{"compound": "Co2 O9 P2 V1", "space_group": "I4cm", "method": "r2SCAN meta-GGA", "total magnetic moment per atom [μB per atom]": 0.4}
{"compound": "cubic CaF2", "method": "PBE+D3(BJ)", "lowest Γ-point phonon frequency excluding acoustic modes (imaginary reported as negative) [cm-1]": 246.4}
{"compound": "Ge1 Hf1 O8 Si1 Zr1", "space_group": "I-4", "method": "DFT (PBE)", "unit-cell edge length a [Å]": 4.837, "unit cell dimension c [Å]": 10.63, "density [g/cm³]": 6.654, "mean nearest-neighbour distance [Å]": 1.800, "minimum distance from Ge to its nearest neighbors [Å]": 1.786, "longest Ge–X distance (X = first-shell neighbor) [Å]": 1.786}
{"compound": "LiCrPO4", "space_group": "I-4", "method": "PET-OMat-S (machine-learned potential)", "bulk modulus B_0 [GPa]": 60}
{"compound": "monoclinic InGaO3", "system": "-0.8% biaxial strain in the (001) plane", "method": "PET-OMat-S (machine-learned potential)", "volume [A^3/atom]": 13, "measured": "unstrained InGaO3 (P63/mmc): volume 11.42 Å³/atom (diffraction)"}
{"compound": "Ni7 Pd1 Si8", "space_group": "Pm", "system": "+1% biaxial strain in the (010) plane", "method": "DFT (PBE)", "volume [A^3/atom]": 13}
{"compound": "CuSnO2", "system": "sheet, +0.75% biaxial strain in its plane", "method": "DFT-LDA", "theoretical band gap E_g [eV]": 0.0}
{"compound": "NbWMo2Ge8", "space_group": "Pmmm", "method": "DFT (PBEsol)", "longest Mo–X distance (X = first-shell neighbor) [Å]": 2.772}
{"compound": "Hf2SnSiO8", "space_group": "Pm", "method": "PET-OMat-S (machine-learned potential)", "volume [A^3/atom]": 11}
{"compound": "Al1 Nb1 O4", "space_group": "P2_1/c", "method": "MACE-MPA-0 (machine-learned potential)", "volume [A^3/atom]": 10}
{"compound": "Pb2ZrTiO6", "space_group": "Pmm2", "method": "HSE06 hybrid DFT", "theoretical band gap E_g [eV]": 3.7}
{"compound": "MnGeO3 ilmenite", "system": "-3.6% uniaxial strain along [0001], other dimensions held", "method": "HSE06 hybrid DFT", "total magnetic moment per atom [μB per atom]": 0.0}
{"compound": "CaCu5-type LaCo5", "system": "+0.8% biaxial strain in the (11-20) plane", "method": "DFT (PBEsol)", "unit-cell edge length a [Å]": 4.943, "unit cell dimension c [Å]": 3.956, "density [g/cm³]": 8.684, "mean nearest-neighbour distance [Å]": 2.493, "minimum distance from Co to its nearest neighbors [Å]": 2.417, "longest Co–X distance (X = first-shell neighbor) [Å]": 2.472, "measured": "unstrained LaCo5 (CaCu5 type, P6/mmm): density 8 g/cm³; unstrained LaCo5 (P6/mmm): a = 5.11, c = 3.97 Å"}
{"compound": "Pt3GeSi", "space_group": "Cmcm", "system": "-3% biaxial strain in the (001) plane, other dimensions held", "method": "r2SCAN meta-GGA", "mean in-plane stress (negative in compression) [GPa]": -14.86}
{"compound": "HfPtSe2Te2", "space_group": "P2/m", "method": "PBE+D3(BJ)", "lowest Γ-point phonon frequency excluding acoustic modes (imaginary reported as negative) [cm-1]": -80.33}
{"compound": "TaNbC2", "space_group": "P-6m2", "method": "r2SCAN meta-GGA", "volume [A^3/atom]": 13}